| Compound | Symmetry | Case | Theory | Remark | V/N [Å³ per atom] | measured |
|---|---|---|---|---|---|---|
| TiN | - | - | GGA-PBE | - | 9.6 | volume 9.51 Å³/atom (diffraction) |
| LiF | - | +1% (111) biaxial strain | SCAN | - | 8.2 | unstrained LiF (Fm-3m): volume 8.17 Å³/atom (diffraction) |
| ZnO | - | - | PET-MAD-S 1.6 (machine-learned potential) | - | 11.8 | volume 11.90 Å³/atom (298 K, diffraction) |
| Si4GeC3 | P-43m, #215 | - | PET-OMAD-S (machine-learned potential) | - | 12.6 | - |
| B2 AgSc | - | - | r²SCAN | - | 19.9 | volume 19.86 Å³/atom (diffraction) |
| ordered Sn0.25Si0.75O2 | Immm, #71 | - | GGA-PBEsol | - | 8.9 | - |
| CsCl-type AlRh | - | - | GGA-PBEsol | - | 13.1 | - |
| antifluorite Na2Te | - | external pressure of 4 GPa | GGA-PBE | - | 28.1 | Na2Te (Fm-3m) at ambient pressure: volume 32.42 Å³/atom (diffraction) |
| Mg2CaAs2 | P-3m1, #164 | - | GGA-PBEsol | - | 22.9 | volume 23.26 Å³/atom (diffraction) |
| rock-salt ZrN | Fm-3m | - | GGA-PBE | - | 12.2 | volume 11.99 Å³/atom (diffraction) |
| NiSi2 | Fm-3m | at 2 GPa | GGA-PBE | - | 13.3 | NiSi2 (Fm-3m) at ambient pressure: volume 13.17 Å³/atom (diffraction) |
| delta-TiH2 | Fm-3m, #225 | - | r²SCAN | - | 7.1 | volume 7.25 Å³/atom (diffraction) |
| Hf4CN3 | Pm-3m, #221 | - | GGA-PBEsol | - | 11.6 | - |
| delafossite CoPtO2 | - | +4.5% (0001) biaxial strain | CHGNet 0.3.0 (machine-learned potential) | - | 11.4 | - |
| Ta2RuAl | I4/mmm | - | PET-OMAD-S (machine-learned potential) | doubtful: it relaxed to a cell whose proportions differ from the given one's by over 8% | 15.8 | - |
| A15 V3Si | Pm-3n | at 6 GPa | r²SCAN | - | 12.4 | V3Si (Pm-3n) at ambient pressure: volume 13.24 Å³/atom (diffraction) |